Calculated properties

[HSE06+BSE] anatase TiO2 in I41/amd: E_B of the lowest-lying direct exciton = 0.329 eV, first bright exciton energy E_X = 3.632 eV, n(589 nm) with excitonic effects = 2.560 [experiment: refractive index 2.52 (anatase, mean index); TiO2 (I41/amd): exciton binding 0.18 eV (for the direct exciton, relative to the direct gap, at 20 K, by photoemission and ellipsometry, on an n-doped single crystal)]
[DFT (PBEsol)] rhombohedral SnGe4Se4Te in R3m, rhombohedral, (0001) plane strained biaxially by -1.5% (remark: doubtful: it relaxed to a cell whose proportions differ from the given one's by over 8%): lowest ω_opt(Γ) (< 0 if imaginary) = 44.17 cm⁻¹
[MS2] trigonal Nb2Li2Se3S in P3m1, trigonal: mean atomic volume = 17.4 Å³/atom
[HSE06+D3(BJ)] TaOCl2Br in C2/m: lowest ω_opt(Γ) (< 0 if imaginary) = 35.89 cm⁻¹
[DFT (r2SCAN)] tetragonal AlZn2AgO4 in I-42m, tetragonal (remark: doubtful): one-third of the trace of the high-frequency dielectric tensor = 4.168, zero-frequency electronic refractive index (directional average) = 2.042
[hybrid DFT (HSE06)] rhombohedral HfSi6C2Ge5 in R3m, rhombohedral: calculated band gap = 0.00 eV
[DFT (PBEsol)] L12 Ni3Sn in Pm-3m: mean atomic volume = 12.4 Å³/atom [experiment: volume 13.03 Å³/atom (diffraction)]
[hybrid DFT (HSE06)] tetragonal KRbCs2S2 in P-4m2, tetragonal (remark: doubtful: it includes the strain energy of another functional's geometry): Rb3KS2–Cs3KS2 mixing energy (P-4m2 endmembers as reference) = 8.961 meV/atom